First-principles data

Crystal  Symmetry  System  Theory  Remark  Result  measured
AuAlTeSe  P4mm  at a pressure of 4 GPa  DFT (r2SCAN)  -  density of states N(E) averaged over approximately EF ± 0.2 eV 0.216 states/eV per atom  -
ordered Zr0.75Ti0.25Pd3  P-3m1  -  DFT (r2SCAN)  -  mean atomic volume 15.7 Å³ per atom  -
Ag2TiS3  Cmc21  -  DFT (r2SCAN)  -  calculated smallest direct gap 0.974 eV  -
GaAl4P4As  I-4  -  hybrid DFT (HSE06)  -  mean atomic volume 20.9 Å³ per atom  -
RbAlPH  P63mc  -  DFT (PBEsol)  -  mean atomic volume 21.3 Å³ per atom  -
monoclinic Cu2SiS3  Cc  -1.5% biaxial strain in the (001) plane  EV93  -  calculated smallest direct gap 1.536 eV  unstrained Cu2SiS3 (Cc): band gap = 2.56 eV (powder)
CsK2AsO4  I-42m  +1% uniaxial strain along [110]  DFT (PBEsol)  doubtful  direction-averaged hole mass mh (harmonic mean) 3.252 m0  -
Hf2Ir2Co2InGa  I-4  -  DFT (r2SCAN)  -  total magnetic moment per atom 0.26 Bohr magnetons per atom  -
Ba2MnGa2O6  R-3m  at a pressure of 5 GPa  hybrid DFT (HSE06)  -  max. atomic spin moment ms 3.073 μB  -
CaMg2Ge2  I4/mmm  -  DFT (r2SCAN)  -  elastic stiffness constant C33 119.0 GPa; elastic stiffness constant C44 25.78 GPa; Poisson's ratio (Voigt–Reuss–Hill average) 0.257; polycrystalline longitudinal sound velocity 5.247 km/s; polycrystalline shear wave velocity 3.002 km/s; ΘD (elastic) 354.0 K  -
AgAlSeSO8  Cm  -  DFT (r2SCAN)  -  mean atomic volume 12.4 Å³ per atom  -
Mn4AgC2As  P-6m2  -  DFT (r2SCAN)  -  elastic stiffness constant C33 154.6 GPa; elastic stiffness constant C44 57.68 GPa; max. atomic spin moment ms 2.692 μB; Poisson's ratio (Voigt–Reuss–Hill average) 0.278; polycrystalline longitudinal sound velocity 5.287 km/s; polycrystalline shear wave velocity 2.933 km/s  -
carbon dioxide (CO2)  P42/mnm  at a pressure of 2 GPa  DFT (LDA)  -  calculated band gap Eg 6.11 eV  -
CoAl5  P4/mmm  -  DFT (PBEsol)  -  bulk elastic modulus 103 GPa  -
B8P6SbAs  Amm2  -3.6% uniaxial strain along [001], other dimensions held  DFT (PBEsol)  -  calculated smallest direct gap 0.764 eV  -
CaHF  P4222  -  hybrid DFT (HSE06)  -  onset energy of strong light absorption (abs. coeff. 10/μm) 5.068 eV; spectral reflectance at 589 nm 5.840 %; refractive index n (λ = 589 nm) 1.637; extinction coefficient at 589 nm 0.000; refractive index n (λ = 193 nm) 1.950; extinction coefficient at 193 nm 0.342  -
ScIn3S6  R32  ordering with R32 symmetry, 38% of pairs unlike  DFT (PBEsol)  -  mean atomic volume 21.7 Å³ per atom  -
Cs4Au2PSb  Amm2  -  optB88-vdW  -  formation energy from the elements -0.59 eV/atom  -
InYAl  P-62m  -  PET-MAD-S 1.6 (machine-learned potential)  without LO-TO splitting  highest phonon wavenumber at q = 0 (without LO–TO splitting) 252 1/cm  -
PdNb2Se6  C2/m  -  r2SCAN+D3(BJ)  -  unit-cell edge length a 12.54 Å; cell length b 3.381 Å; length of lattice vector c 10.44 Å; ρ 6.414 g/cm^3; average nearest-neighbor distance ⟨dNN⟩ 2.526 Å; β (conventional cell) 116.3 °  -
copper antimony ditelluride (CuSbTe2)  Amm2  -  DFT (LDA)  -  formation energy from the elements 0.09 eV/atom  -
Li8Hg  I4/mmm  -  DFT (r2SCAN)  doubtful: the k-mesh, or the interpolation on it, may be too coarse  density of states N(E) averaged over approximately EF ± 0.2 eV 0.378 states/eV per atom  -
Mn2Ge  P63/mmc  ferromagnetic (11-20) sheets with alternating magnetization  DFT (PBEsol)  -  density of states N(E) averaged over approximately EF ± 0.4 eV 0.978 states/eV per atom; max. atomic spin moment ms 2.391 μB; energy difference ΔE with respect to the ferromagnetically initialised state 7.98 meV per Mn atom  -
C5H5NS3  P-1  -  PET-OMat-S+D3(BJ) (machine-learned potential)  without LO-TO splitting  highest phonon wavenumber at q = 0 (without LO–TO splitting) 3100 1/cm  -